DFT results

rhombohedral NaO2Rh in #160 by WC (remark: doubtful: it includes the strain energy of another functional's geometry) -> formation enthalpy -1.12 eV atom⁻¹
tetragonal AlCaMgZn2 in #119 by rVV10 -> atomic volume 21.1 Å³/atom
monoclinic LiO2Sb in #15 by HSE06 -> calculated E_gap 3.21 eV
chalcopyrite cadmium germanium arsenide, +1.5% uniaxial strain along [110] by PBEsol -> lowest optical-branch frequency at the BZ center (negative for an imaginary mode) 41.79 cm^-1
monoclinic AsBiSr2Zn in #11 by r2SCAN -> atomic volume 32.2 Å³/atom
monoclinic CHgNP in #11 by r2SCAN+SOC (remark: doubtful: it includes the strain energy of another functional's geometry) -> formation enthalpy 0.26 eV atom⁻¹
D0a NbNi3, -1.6% biaxial strain in the (010) plane by r2SCAN -> lowest optical-branch frequency at the BZ center (negative for an imaginary mode) 151.1 cm^-1
Ti4WCu3 in P4/mmm by OFR2 (remark: doubtful: it includes the strain energy of another functional's geometry) -> formation enthalpy -0.07 eV atom⁻¹
L12 Fe3Ga, -1% biaxial strain in the (001) plane by r2SCAN -> N(E) within ~0.2 eV of EF 0.391 states/eV per atom, Fermi velocity averaged over the Fermi surface 3.600 10⁵ m/s, electron spin polarization in an energy window around EF -43.01 %, largest atomic spin magnetic moment 2.591 Bohr magnetons, energy relative to the unstrained structure 0.957 meV/atom, mean in-plane stress (negative in compression) -1.374 GPa; vs experiment: unstrained Fe3Ga (Fm-3m): ordered moment 2.5 μB (for Fe)
t-lanthanum niobate, +1.5% uniaxial strain along [001] by r2SCAN -> energy relative to the unstrained structure 1.274 meV/atom, uniaxial stress (tension positive) 1.915 GPa
Ba3HfZrTiO9 in P3m1, +2% biaxial strain in the (0001) plane by HSE06 -> out-of-plane strain normal to (0001) -1.222 %
hexagonal Cd5Sr in #191 by PET-OMAD-S (machine-learned potential) -> formation enthalpy -0.20 eV atom⁻¹
MgZnSSe in Pmm2, -1% biaxial strain in the (001) plane by r2SCAN -> calculated E_gap 2.66 eV
hexagonal AuO2Rh in #194 by LDA -> lowest optical-branch frequency at the BZ center (negative for an imaginary mode) 41.16 cm^-1
monoclinic HfNi2Si8Ti in #10 by PET-OMat-S (machine-learned potential) -> polycrystalline transverse sound velocity 3.479 km/s, elastic-constant Debye temperature TD 465.5 K
monoclinic yttrium(III) selenide in #11 by PBEsol (remark: without LO-TO splitting) -> maximum zone-center phonon frequency (no LO-TO splitting) 227 cm^-1